Calculated properties

When VNO2F6 in Cmmm (pressure: 4 GPa) is calculated with r2SCAN+D3(BJ), the calculated smallest direct gap is 3.543 eV.

We ran LDA on B3As2Sb in P3m1 and found that its calculated smallest direct gap is 1.728 eV.

We ran PBE0-1/3 on 10H-SiC in P3m1 (uniaxial ε_[0001] = +1%, ε⊥ = 0) and found that its calculated smallest direct gap is 5.501 eV. In the lab, unstrained SiC (cubic, F-43m) shows a smallest direct gap of 6.0 eV (300 K).

When Rb2LiAlCl6 in Fm-3m is calculated with evGW0@r2SCAN, the calculated smallest direct gap is 7.350 eV.

When Lu2O3 in C2/m is calculated with LMBJ, the calculated smallest direct gap is 5.987 eV. Measurements on Lu2O3 (Ia-3) find a band gap of 5.5 eV.

When chalcopyrite CdGeAs2 (uniaxial ε_[110] = +3%, ε⊥ = 0) is calculated with r2SCAN (remark: doubtful: the gap is so narrow that the bands may be crossed or inverted), the calculated smallest direct gap is 0.138 eV. As measured, unstrained CdGeAs2 (I-42d) has a band gap of 0.53 eV.

We ran HSE06 on KLiPdCl6 in P312 (-2.4% biaxial strain in the (11-20) plane) and found that its calculated smallest direct gap is 2.725 eV.

When MgPbP2 in I-42d is calculated with HSE06, the calculated smallest direct gap is 1.101 eV and the hole mass (harmonic mean over directions) is 0.252 m_e.